Calculated properties

[GGA-PBE] MgZnO2 (P3m1), Ag substituting for Zn (site 1 of 2), 1 in 8: calculated largest gap near E_F = 1.206 eV, calculated energy of the lowest unoccupied state relative to the highest occupied state = 0.000 eV; vs measured: MgZnO2 (alloy, P63mc): band gap = 4.5 eV (film)
[HSE06@PBE] CaGa4O7 (#15), neutral vacant oxygen site (site 3 of 4), periodic cell with 24 atoms: calculated largest gap near E_F = 3.480 eV, calculated energy of the lowest unoccupied state relative to the highest occupied state = 3.480 eV
[HSE03] Al2As5Ga3 (#8), substitutional titanium on the aluminum site (site 2 of 2), 1/6 substitution (remark: doubtful): calculated largest gap near E_F = 1.031 eV; vs measured: Al0.40Ga0.60As (alloy, F-43m): band gap = 1.92 eV (film, 296 K, band-edge photoluminescence peak energy, composition by AES)
[PBE+D3] In3P2As (I-4m2): calculated largest gap near E_F = 0.290 eV, calculated energy of the lowest unoccupied state relative to the highest occupied state = 0.290 eV
[PW91] SrZrO3 (SZO) (#62), substitutional fluorine on the oxygen site (site 2 of 2), doped with 8.33% fluorine: calculated largest gap near E_F = 3.885 eV, calculated energy of the lowest unoccupied state relative to the highest occupied state = 0.000 eV
[HSE06@PBE] GeSi3 (R3m), neutral Si-on-Ge antisite (site 1 of 2), 32-atom cell: calculated largest gap near E_F = 1.117 eV, calculated energy of the lowest unoccupied state relative to the highest occupied state = 1.117 eV
[GGA-PBEsol] KAlGeO4 (P31c), Si substituting for Al, 16.7% Si: calculated largest gap near E_F = 3.665 eV, calculated energy of the lowest unoccupied state relative to the highest occupied state = 0.000 eV
[HSE06+D3(BJ)] CdMgTe2 (#156), substitutional antimony on the tellurium site (next to 3 Cd and 1 Mg), +1.6% biaxial strain in the (0001) plane, 1/18 doping: calculated largest gap near E_F = 1.542 eV, calculated energy of the lowest unoccupied state relative to the highest occupied state = 0.204 eV, M_tot per cell = 1 Bohr magnetons, largest atomic spin magnetic moment = 0.208 Bohr magnetons
[HSE06@PBE] CsH2PO4 (CDP) (#11): calculated largest gap near E_F = 6.831 eV, calculated energy of the lowest unoccupied state relative to the highest occupied state = 6.831 eV
[PBEsol+D3] bridgmanite (MgSiO3) (Pnma), neutral Si vacancy, 40-atom cell: calculated largest gap near E_F = 5.856 eV, calculated energy of the lowest unoccupied state relative to the highest occupied state = 0.000 eV; vs measured: undoped MgSiO3 (enstatite, Pbca): band gap = 8.8 eV (300 K, normal-incidence specular reflectance)
[GGA-PBEsol] Hf3ZrO8 (P-42m): calculated largest gap near E_F = 4.360 eV, calculated energy of the lowest unoccupied state relative to the highest occupied state = 4.360 eV
[r²SCANh] HgZnS2 (P63mc): calculated largest gap near E_F = 1.403 eV, calculated energy of the lowest unoccupied state relative to the highest occupied state = 1.403 eV
[HSE06@PBE] MgO4Zn3 (#156): calculated largest gap near E_F = 3.018 eV, calculated energy of the lowest unoccupied state relative to the highest occupied state = 3.018 eV; vs measured: Mg0.25Zn0.75O (alloy, wurtzite, P63mc): band gap = 3.8 eV (film, 300 K, optical absorption)
[HSE] Sc2GaAlO6 (R3), neutral Al vacancy, 40-atom cell: calculated largest gap near E_F = 4.529 eV, calculated energy of the lowest unoccupied state relative to the highest occupied state = 1.615 eV, M_tot per cell = 3 Bohr magnetons, largest atomic spin magnetic moment = 0.532 Bohr magnetons
[HSE06@PBE] Cs2TeI6 (cesium hexaiodotellurate) (#225): calculated largest gap near E_F = 2.041 eV, calculated energy of the lowest unoccupied state relative to the highest occupied state = 2.041 eV; vs measured: optical gap = 1.59 eV (approximate, UV-visible diffuse reflectance)
[revPBE] Ge5Si7 (#156), substitutional gallium on the silicon site (site 6 of 7), 1/21 substitution: calculated largest gap near E_F = 0.437 eV, calculated energy of the lowest unoccupied state relative to the highest occupied state = 0.000 eV
[GGA-PBE] CdMgO3Zn (#156): calculated largest gap near E_F = 0.528 eV, calculated energy of the lowest unoccupied state relative to the highest occupied state = 0.528 eV
[PBEsol+D3] Al2AsSb (P2), Si substituting for Al (site 2 of 2), 1 in 12: calculated largest gap near E_F = 0.572 eV, calculated energy of the lowest unoccupied state relative to the highest occupied state = 0.000 eV
[HSE] Ba2HfO6Zr (#123), neutral vacant oxygen site (next to 2 Hf), periodic cell with 30 atoms: calculated largest gap near E_F = 3.368 eV, calculated energy of the lowest unoccupied state relative to the highest occupied state = 1.013 eV
[GGA-PBEsol] Al2N7Sc5 (#119): calculated largest gap near E_F = 1.829 eV, calculated energy of the lowest unoccupied state relative to the highest occupied state = 1.829 eV
[PBE+D3(BJ)] Al4SSe2Te (#156): calculated largest gap near E_F = 0.625 eV, calculated energy of the lowest unoccupied state relative to the highest occupied state = 0.625 eV
[PBE0@PBE] Se3TeW2 (#156), neutral vacant selenium site (site 1 of 3), periodic cell with 24 atoms: calculated largest gap near E_F = 1.538 eV, calculated energy of the lowest unoccupied state relative to the highest occupied state = 1.538 eV
[HSE] LaOS (#64), substitutional nitrogen on the sulfur site, doped with 25% nitrogen (remark: doubtful): calculated largest gap near E_F = 0.937 eV, M_tot per cell = 0.999 Bohr magnetons; vs measured: undoped LaOS (Cmce): band gap = 2.56 eV (powder, diffuse reflectance)
[HSE03] BaSi6N8 (Imm2), S substituting for N (site 3 of 3), 1 in 16 (remark: doubtful: the moment doesn't fit the electron count, so bands are partly filled on this k-mesh): calculated largest gap near E_F = 3.435 eV, calculated energy of the lowest unoccupied state relative to the highest occupied state = 0.000 eV, M_tot per cell = 0.749 Bohr magnetons, largest atomic spin magnetic moment = 0.020 Bohr magnetons